First-principles data

formula & space group & case & experiment & method & remark & highest spin magnetic moment among all atomic sites [μB] \\
\hline
Co$_{2}$P$_{2}$O$_{7}$ & P2$_{1}$/c & - & - & HSE06 hybrid DFT & not the ground state & 2.706 \\
lithium strontium copper fluoride (LiSrCuF$_{6}$) & P312 & - & - & PBEsol+D3 & - & 1.036 \\
yttrium scandium aluminum nitride (YSc$_{5}$AlN$_{7}$) & Cm & neutral point defect $\mathrm{V_{Sc}}$ (site 3 of 5), 42-atom cell & - & DFT-LDA & - & 0.388 \\
RuK$_{2}$Cl$_{4}$Br$_{2}$(100) slab & I4/mmm & 10.4 Å film & - & HSE06 hybrid DFT & - & 1.562 \\
HfSnO4 & P-421m & Ga substituting for Sn, 1 in 4 & - & r2SCAN+D3(BJ)-ATM & - & 0.141 \\
Sc12CuIn3 & P4/mmm & Cd substituting for In (site 1 of 2), 1 in 6 & - & DFT (PBEsol) & - & 0.342 \\
perovskite VYO$_{3}$ & Pnma & - & ordered moment = 1.6 μB (distorted perovskite, below 71 K, for V, neutron scattering) & r2SCAN meta-GGA & - & 1.617 \\
Bi$_{2}$MnMgS$_{4}$Cl$_{2}$ & C2/m & - & - & N12-SX & not the ground state & 4.379 \\